Calculated properties

r2SCAN meta-GGA predicts that Pd1 Zn5 (space group Cmmm) has an electronic density of states near the Fermi level (within about 0.2 eV) of 0.234 states/eV per atom.

r2SCAN meta-GGA gives the (010) surface plane of Co1 Ni1 Te4 (space group C2/m) (thickness t = 7.7 Å) an electronic density of states near the Fermi level (within about 0.2 eV) of 0.488 states/eV per atom.

HSE06 hybrid DFT predicts that Ga substituting for Al (6-fold site) in Ca3Mg2Al7 (space group C2/m) (1 in 21) has a substitutional energy of -0.11 eV.

HSE06 hybrid DFT gives As1 Mg1 P1 Sn1 (space group Cc) a theoretical band-gap energy of 1.69 eV.

DFT (PBEsol) predicts that Ba1 Cu8 P4 (space group P-1) (remark: doubtful: it relaxed to a cell whose proportions differ from the given one's by over 8%) has a V/N of 14.8 Å^3/atom. When Ba1 Cu8 P4 (I4/m) is measured, the volume is 15.49 Å³/atom (diffraction).

sX-LDA predicts that the (001) surface of RhSbS (space group P213) (6.0 Å film) has an ionisation energy of 5.36 eV.

PBEsol+DMFT predicts that the (100) surface plane of Ru1 V1 W1 (space group P4/nmm) (thickness t = 4.5 Å) has a maximum dynamically screened moment of a d shell in the paramagnetic state of 0.782 Bohr magnetons, a largest instantaneous d-shell moment m_inst of 2.062 Bohr magnetons and a quasiparticle mass renormalisation of 1.516.

HSE06 hybrid DFT predicts that the (010) surface of NiV2Se4 (space group C2/m) (5.0 Å film) has a theoretical band-gap energy of 0.00 eV.

SCAN0 gives As substituting for P (site 2 of 3) in α-Zn3P2 (space group P42/nmc) (1 in 16) a theoretical widest DOS gap near the Fermi level EF of 1.858 eV and a theoretical energy gap between occupied and unoccupied states of 1.858 eV. As measured, undoped Zn3P2 (tetragonal, P42/nmc) has a band gap of 1.5 eV (direct).

r2SCAN meta-GGA gives a neutral Sb vacancy in SbVO4 (space group I41md) (24-atom cell, from the pure elements) (remark: doubtful) a defect formation energy of 4.01 eV.

r2SCAN meta-GGA predicts that a two-dimensional structure of Br6 Li2 Pd1 (space group P-31m) (1 ML) has an ionisation energy of 7.44 eV.

PET-MAD-S 1.6 (machine-learned potential) gives Ag3 Au2 Pd1 Sn8 (space group Pm) a transverse acoustic velocity vT in polycrystalline form of 1.427 km/s and a ΘD (elastic) of 167.3 K.